The (11-20) surface of Sr3SSe2 (P-3m1) (4.3 Å film) was studied in HISS, where its computed minimum direct band gap equals 3.602 eV.

Within HSE06 hybrid DFT, CuK4RbSb2 (11-20) (R-3m, no. 166) (11.8 Å film) is found to have a computed minimum direct band gap of 0.795 eV.

Within r2SCAN meta-GGA, MoSrO4 (100) (Cmcm, no. 63) (3.8 Å film) is found to have a computed minimum direct band gap of 4.803 eV.

Within HSE06+D3, a two-dimensional crystal of CdSbO2F (P21/m, no. 11) (1 layer) is found to have a computed minimum direct band gap of 3.604 eV.

Within HISS, Sn2CdPbS4 (Pm, no. 6) is found to have a computed minimum direct band gap of 0.757 eV and a hole effective mass (harmonic mean over directions) of 0.242 m_e.

When bulk ZnMoO4 (wolframite, P2/c) is measured, the band gap is 3.22 eV. Within HSE06 hybrid DFT, the (110) surface of ZnMoO4 (P2/c) (7.2 Å film) is found to have a computed minimum direct band gap of 4.325 eV.

LaK3F6 (010) (C2/m, no. 12) (13.3 Å film) was studied in HSE06 hybrid DFT, where its computed minimum direct band gap equals 7.147 eV.

A slab cut parallel to the (001) plane of TiNa2O3 (about 8 Å thick, with Ag for the outermost Na) was studied in HSEsol, where its computed minimum direct band gap equals 3.855 eV.

Within DFT (PBEsol), AuAgFr2Cl6 (100) (I4/mmm, no. 139) (7.2 Å film) is found to have a computed minimum direct band gap of 1.490 eV.

The (10-10) surface of Tl2ZrF6 (P-3m1) (10.5 Å film) was studied in GW (G0W0 from PBEsol) (remark: doubtful), where its computed minimum direct band gap equals 8.428 eV.

Within DFT-LDA, a two-dimensional crystal of ordered Cd0.5Hg0.5Te (P21/c, no. 14) (1 layer) is found to have a computed minimum direct band gap of 1.522 eV.

A two-dimensional crystal of ZnLiCl3 (C2/m, no. 12) (2 layers) was studied in HSE06+D3, where its computed minimum direct band gap equals 6.107 eV.

Within PBEsol+SOC, a slab cut parallel to the (111) plane of ZrRb2Br6 (about 12 Å thick (on the ordered crystal's own axes), with K for the outermost Rb) is found to have a computed minimum direct band gap of 2.671 eV.

RbMgAgTe2 (I-4m2) was studied in HISS+SOC, where its computed minimum direct band gap equals 2.431 eV.

Within HSEsol+SOC, AuBa2P (11-20) (R-3m, no. 166) (9.3 Å film) is found to have a computed minimum direct band gap of 1.026 eV.

Within HISS, RbSbTe2 (R3m, no. 160) is found to have a computed minimum direct band gap of 1.865 eV and a hole effective mass (harmonic mean over directions) of 0.859 m_e.

As measured, bulk TiS3 (P21/m) has an optical gap of 1.0 eV (rounded literature value). Within HSE06+D3, a sheet of TiS3 (Cmcm) (3 layers) is found to have a computed minimum direct band gap of 1.024 eV and a hole effective mass (harmonic mean over directions) of 0.441 m_e.

A two-dimensional crystal of Bi2Sb4S3Te6 (Cm, no. 8) (2 layers) was studied in HLE16, where its computed minimum direct band gap equals 0.942 eV.

Within r2SCAN meta-GGA, B4 MgS (11-20) (6.0 Å film) is found to have a computed minimum direct band gap of 3.841 eV.

V2SrO6 (C2/m, no. 12) was studied in HSE06 hybrid DFT, where its computed minimum direct band gap equals 4.153 eV and its hole effective mass (harmonic mean over directions) equals 1.614 m_e.

The (11-20) surface of K2PbSnAs2 (P3m1) (6.3 Å film) was studied in r2SCAN meta-GGA, where its computed minimum direct band gap equals 0.716 eV.

NH4At (110) (P-43m, no. 215) (6.2 Å film) was studied in DFT-LDA (remark: doubtful), where its computed minimum direct band gap equals 5.043 eV.

Within rev-vdW-DF2, a two-dimensional crystal of TiZr2Se6 (P-31m, no. 162) (1 layer) is found to have a computed minimum direct band gap of 0.568 eV.

A slab cut parallel to the (110) plane of CuLa3O6 (about 10 Å thick (on the ordered crystal's own axes), with Se for the outermost O) was studied in DFT-LDA, where its computed minimum direct band gap equals 0.410 eV.

InCdCsP2 (100) (C2/m, no. 12) (6.8 Å film) was studied in sX-LDA, where its computed minimum direct band gap equals 1.178 eV.

Within HSE06 hybrid DFT, NiTiSrAs2 (I-4m2, no. 119) (remark: doubtful) is found to have a computed minimum direct band gap of 0.602 eV.

Within HSE06 hybrid DFT, CaBaLi2P2 (11-20) (P-3m1, no. 164) (4.4 Å film) is found to have a computed minimum direct band gap of 1.260 eV.

BiBa2KO5 (Immm, no. 71) was studied in DFT (PBEsol), where its computed minimum direct band gap equals 1.578 eV.

Bi2Ni2ZrMg (110) (I-42d, no. 122) (8.7 Å film) was studied in DFT-LDA (remark: doubtful: the gap is so narrow that the bands may be crossed or inverted), where its computed minimum direct band gap equals 0.056 eV.

ordered K0.5Na0.5C (010) (Pnma, no. 62) (8.2 Å film) was studied in SCAN+rVV10, where its computed minimum direct band gap equals 4.000 eV.

Within mTASK, TaOI2 (C2/m, no. 12) is found to have a computed minimum direct band gap of 1.735 eV.

Experiment gives BiSBr (Pnma) a smallest direct gap of 2.03 eV (film, photothermal deflection spectroscopy). Within HSE06+D3, a two-dimensional crystal of BiSBr (P21/m, no. 11) (3 layers) is found to have a computed minimum direct band gap of 2.709 eV.